Calculated properties

* monoclinic MgWO$_{4}$: HSE06+D3 optical dielectric constant 3.92
* EuPd$_{2}$Si$_{2}$ (I4/mmm, tetragonal): RPBE (remark: the same as without the splitting, since it is a metal in RPBE) highest Γ phonon frequency (with NAC) 336 cm⁻¹
* K2CuNbS4 (Fddd): SCAN cell volume per atom 26.1 Å^3/atom; vs observed: volume 26.50 Å³/atom (diffraction)
* akimotoite (MgSiO$_{3}$) (R$\bar{3}$, rhombohedral): PBE0 ΔH$_{f}$ -2.83 eV/atom; vs observed: formation enthalpy -1490 kJ/mol (ilmenite, 298 K)
* Sr(NO$_{3}$)$_{2}$ (Pa$\bar{3}$, cubic): optB88-vdW unit cell dimension a 7.761 Å; vs observed: a = 7.822 Å (173 K, diffraction)
* Li$_{3}$NiCoMnO$_{6}$ (C2, monoclinic): rVV10 magnetic moment 0.08 Bohr magnetons per atom
* RhGe (Pnma, orthorhombic): SCAN cell volume per atom 14.8 Å^3/atom; vs observed: volume 15.01 Å³/atom (diffraction)
* orthorhombic GeS$_{2}$ (Fdd2, orthorhombic): optB88-vdW calculated smallest direct band-gap energy E$_{g}$,dir 2.23 eV
* CaMn2O4 (Pbcm): r²SCANh Debye temperature θ$_{D}$ 624 K
* zincblende InAs: revPBE+D3 long-wavelength transverse optical (TO) phonon frequency 213 cm⁻¹; vs observed: zone-centre TO phonon 217.3 cm⁻¹ (cubic, 298 K, Raman scattering)
* α-CaH$_{2}$: r²SCANh calculated band gap 4.15 eV
* xenotime YbPO$_{4}$: HSE06+D3 ΔH$_{f}$ -3.12 eV/atom; vs observed: formation enthalpy -1937 kJ/mol, or -3.346 eV/atom (powder, 298 K, oxide-melt drop solution calorimetry)
* wurtzite InN: r²SCAN+D3 bulk modulus B$_{0}$ 143 GPa; vs observed: bulk modulus 125 GPa (wurtzite, X-ray diffraction)
* CsSmGeSe$_{4}$ (P2$_{1}$2$_{1}$2$_{1}$, orthorhombic): HSE06+D3 ΔH$_{f}$ -1.36 eV/atom
* B4C (Cm): MACE-MPA-0 (a learned potential that was trained on PBE), at its own relaxed structure and not DFT's ΔH$_{f}$ -0.04 eV/atom; vs observed: B4C (rhombohedral, R-3m): formation enthalpy -72 kJ/mol, or -0.149 eV/atom (298 K)
* AuIn$_{2}$ (Fm$\bar{3}$m, cubic): LDA longitudinal sound speed 3.20 km/s, v$_{T}$ 1.47 km/s, Debye temperature θ$_{D}$ 174 K; vs observed: Debye temperature 187 K (CaF2 type, calorimetric, extrapolated to 0 K)
* Cs$_{2}$Ag$_{2}$TiS$_{4}$ (P4$_{2}$/mcm, tetragonal): r2SCAN unit cell dimension a 6.058 Å, lattice constant c 13.796 Å; vs observed: a = 6.024, c = 13.566 Å (153 K, X-ray diffraction)
* grossular garnet Ca$_{3}$Al$_{2}$Si$_{3}$O$_{12}$: MS2 cell volume per atom 10.4 Å^3/atom; vs observed: volume 10.39 Å³/atom (293 K, diffraction)
* Bi2Mo3O12 (P21/c): vdW-DF-cx cell volume per atom 13.9 Å^3/atom; vs observed: volume 14.13 Å³/atom (296 K, diffraction)
* alpha-PdSn$_{2}$: PBE+D3 cell volume per atom 21.6 Å^3/atom; vs observed: volume 21.37 Å³/atom (diffraction)
* CaFe$_{4}$Sb$_{12}$ skutterudite: vdW-DF3-opt2 magnetic moment 0.11 Bohr magnetons per atom
* barringerite (Fe$_{2}$P): optB88-vdW cell volume per atom 11.2 Å^3/atom; vs observed: volume 11.42 Å³/atom (85 K, diffraction)
* CsIO$_{3}$ (R3m, rhombohedral): revPBE cell volume per atom 25.6 Å^3/atom; vs observed: volume 20.37 Å³/atom (296 K, diffraction)
* mullite-type Bi$_{2}$Ga$_{4}$O$_{9}$: optB88-vdW calculated band gap 2.85 eV; vs observed: band gap 2.75 eV (powder)
* MgCu2-type NdPt$_{2}$: revTPSS ΔH$_{f}$ -1.01 eV/atom; vs observed: formation enthalpy -293.8 kJ/mol (powder, direct synthesis calorimetry)
* NbBr$_{5}$ (P$\bar{1}$, triclinic): r²SCAN+D4 unit cell dimension a 6.575 Å, b 7.154 Å, lattice constant c 9.716 Å, unit-cell parameter α 109.00 degrees, unit-cell angle β 90.94 degrees, unit-cell parameter γ 116.12 degrees
* cubic BaTiO$_{3}$ (Pm$\bar{3}$m, cubic): LDA cell volume per atom 12.2 Å^3/atom; vs observed: volume 12.87 Å³/atom (diffraction)
* CoTiO3 (R-3), on the r2SCAN+U structure: LC-ωPBE calculated band gap 9.18 eV; vs observed: band gap 2.25 eV
* marcasite CrSb$_{2}$: LAK ΔH$_{f}$ 0.02 eV/atom
* β-HfB$_{2}$O$_{5}$: PBE+D3 bulk modulus B$_{0}$ 225 GPa; vs observed: bulk modulus 223 GPa (single crystal, synchrotron single-crystal X-ray diffraction in a diamond anvil cell)
* KSb$_{5}$S$_{8}$ (Pc, monoclinic), lattice parameters and atomic positions from r2SCAN+rVV10: r²SCAN+rVV10 with independent particles and HSE06's gap, where absorption reaches 1 per μm calculated optical band gap energy 2.25 eV; vs observed: optical gap 1.82 eV (crystalline)
* paraelectric SbSI: r²SCAN+rVV10, corrected for spin-orbit coupling ΔH$_{f}$ -0.37 eV/atom; vs observed: SbSI (phase not stated): formation enthalpy -25.4 kcal/mol (vapour pressure measurement)